According to PBEsol, InIrZnZr (space group F-43m, #216) (+2% strain along [110], no Poisson relaxation) (remark: without LO-TO splitting) has a highest Γ-point phonon frequency of 190 cm-1.
According to PBEsol, PbAl2O4 (space group P6322) (remark: without LO-TO splitting) has a highest Γ-point phonon frequency of 987 cm-1.
According to LDA, Be3HgTe4 (space group P-43m) (-3% biaxial strain in the (110) plane) has a computed bandgap energy of 0.70 eV.
At the r2SCAN level, InPSSe3 (space group P1) shows a cell length a of 5.927 Å, a cell parameter along the b axis of 6.010 Å, a cell parameter along the c axis of 6.280 Å, a ρ of 4.109 g/cm^3, an average nearest-neighbor distance of 2.212 Å and an average distance between each Se atom and its closest neighbour of 2.215 Å.
According to r2SCAN, GaNb5 (space group P2/m, #10) (under uniaxial strain of +0.75% in the [100] direction) has an average volume per atom of 17.5 Å³ per atom.
According to PBEsol+DMFT, O6Pd2PtTc (space group Cmmm, #65) has a computed bandgap energy of 0.00 eV.
At the vdW-DF2 level, NaSbO2 (sodium antimonite) (space group C2/c, #15) shows a formation energy per atom of -1.73 eV/atom.
According to PBEsol+DMFT, NbMoSSe3 (space group P3m1) has a largest paramagnetic-state d-shell local moment at long times of 0.240 μ_B, a largest instantaneous d-shell moment m_inst of 1.760 μ_B and a quasiparticle mass enhancement factor m*/mb of 1.148.
According to HSE06, BiGaInP (space group P3m1, #156) (lattice parameters set to InGaPSb values) has a computed bandgap energy of 0.00 eV.
According to PBEsol, BeCuInSe3 (space group Cm, #8) has a Debye temperature from elastic wave velocities of 276.2 K.
According to r2SCAN, NbGe2 (niobium digermanide) (space group I4/mmm, #139) has a phonon-limited basal-plane resistivity at room temperature of 11.19 uOhm cm, an e-ph resistivity at room temperature (I ∥ c) of 15.74 uOhm cm, an electron-phonon coupling strength λ of 0.300 and an average distance an electron travels between collisions at room temperature of 11.74 nm. Measurements on NbGe2 (P6222) find a resistivity of 54 μΩ cm (in the basal plane, 300 K, PPMS resistivity), a resistivity of 29 μΩ cm (along c, 300 K, PPMS resistivity) and an electron–phonon coupling constant of 0.51 (by McMillan's formula from the critical temperature, from the heat capacity, on a single crystal).
At the PBEsol level, BaCuF4 (space group P4/mbm) shows a Debye temperature from elastic wave velocities of 282.5 K.